[PBE] Zr2HfTaGe4 (Pmmm), (010)-plane biaxial strain: +1%, cell clamped out of plane: electronic DOS in a window of about ±0.2 eV centered on the Fermi energy = 0.472 states/eV per atom, energy difference ΔE with respect to the unstrained lattice = 3.872 meV/atom, half-trace of the in-plane stress tensor (compression negative) = 3.449 GPa
[GW (G0W0@PBE)] LiNO3 (R-3c): calculated bandgap = 6.75 eV
[r2SCAN] TiNbN2 (I41/amd): electronic DOS in a window of about ±0.2 eV centered on the Fermi energy = 0.446 states/eV per atom
[PBE+D3(BJ)] TiSn2S2Se4 (P3m1), uniaxial strain ε = -2% along [11-20]: average volume per atom = 22.8 Å^3/atom
[WC] Cd2SnSiN4 (Pc), strained +1.5% in shear between [010] and [001]: calculated bandgap = 0.60 eV
[PBE+D3(BJ)] KNaZn2F6 (Fm-3m): calculated bandgap = 3.53 eV
[rev-vdW-DF2] YP (Fm-3m): bulk modulus B_0 = 90 GPa
[rigid-ion Morse (force field)] ordered Si0.5Sn0.5O2 (Cmmm): average volume per atom = 10.1 Å^3/atom
[PBEsol] TiSiC2 (R3m), uniaxial strain ε = +2.4% along [0001]: energy difference ΔE with respect to the unstrained lattice = 6.646 meV/atom, tension-positive uniaxial stress = 7.795 GPa
[PBEsol] BaCaTi2O6 (Pmm2): calculated lowest direct bandgap = 2.269 eV
[PBEsol] CsRbPb2Sn2O7 (P3), +2% uniaxial strain along [1-100] (remark: doubtful: the cells may differ in a second way, such as a distortion that only some of them made, so their differences needn't come from the stated change): average volume per atom = 22.0 Å^3/atom
[PBEsol] BaEu3O4 (Pm-3m): max. atomic spin moment m_s = 6.721 Bohr magnetons
[PBEsol] Pb2TiRuO6 (P4/mmm): net magnetization = 0.07 Bohr magnetons per atom
[PBEsol] PbTiO3 (P6_3/mmc), keeping the BaTiO3 lattice (remark: without LO-TO splitting): highest Γ-point phonon frequency = 789 1/cm; vs experimental value: unstrained PbTiO3 (tetragonal perovskite, P4mm): highest zone-centre phonon 626.8 cm⁻¹ (ceramic, 300 K, unpolarised Raman)
[r2SCAN] cristobalite-type BPO4, uniaxial strain ε = -1.5% along [110]: low-frequency dielectric constant = 4.8
[MACE-MPA-0 (machine-learned potential)] La2YLuO6 (P2_1/c), (001) plane strained biaxially by +2%: average volume per atom = 15.4 Å^3/atom
[PBEsol] Nb3VC4 (Pm-3m): bulk modulus B_0 = 318 GPa
[PBEsol] L12 Fe3Pd (Pm-3m), spin polarisation off: average volume per atom = 11.0 Å^3/atom; vs experimental value: Fe3Pd (Pm-3m): volume 13.91 Å³/atom (diffraction)
[PBE] Ba2ZrTiO6 (Pmm2), at 12 GPa: longest O–X distance (X = first-shell neighbor) = 2.094 Å, ΔV/V = -7.237 %
[PBEsol] K2PtC2 (P-3m1), +5.4% shear strain between [11-20] and [1-100] (remark: doubtful): electron band mass = 0.23 mₑ
[MACE-MPA-0 (machine-learned potential)] Na2TaNbO6 (Pm): E_f = -2.68 eV/atom
[vdW-DF2] La2NP (R-3m): average volume per atom = 24.5 Å^3/atom
[PBEsol0] Mg2ZrSiO6 (R3): calculated lowest direct bandgap = 7.077 eV
[PBE] ScAlN2 (Pna21): E_f = -1.50 eV/atom
[r2SCAN] TiAl (P3m1): a-axis lattice constant = 2.913 Å, c-axis lattice parameter = 22.56 Å, ρ_calc = 3.748 g/cm³, mean NN distance = 2.798 Å, minimum nearest-neighbour distance for Al = 2.772 Å; vs experimental value: TiAl (γ, P4/mmm): density 3.83 g/cm³
[PBEsol] ordered WGe0.5Si1.5 (Cmmm), uniaxial strain ε = -1% along [100]: average volume per atom = 13.7 Å^3/atom
[LDA] Li3In2 (R-3m): calculated bandgap = 0.00 eV
[PBEsol] Mg2TiSiO6 (Cm): bulk modulus B_0 = 117 GPa
[LDA] MnRu3B2C2 (P-6m2): E_f = 0.18 eV/atom
[PET-OMat-S (machine-learned potential)] K2BiSbTe4 (C2/m) (remark: without LO-TO splitting): highest Γ-point phonon frequency = 139 1/cm
[GW (G0W0@PBE)] Al3As2Sb (Imm2), uniaxial strain ε = +2.4% along [100]: calculated lowest direct bandgap = 1.774 eV
[r²SCAN+rVV10] ScIn3O6 (P-3m1): electron band mass = 0.27 mₑ